Simulation summary

r²SCAN+rVV10 predicts that Rh3InPb2 (P6/mmm, no. 191) has an energy of formation of -0.2 eV per atom.
r2SCAN meta-GGA predicts that TiCu4 (I4/m) has an energy of formation of -0.1 eV per atom. Experiment gives TiCu4 (Pnma) a formation enthalpy of -27.65 kJ/mol (calorimetry).
r2SCAN meta-GGA gives Rb2MgTiO4 (Cc, no. 9) an energy of formation of -2.7 eV per atom.
r2SCAN meta-GGA predicts that CaTl4O2 (P-3m1) has an energy of formation of -1.2 eV per atom.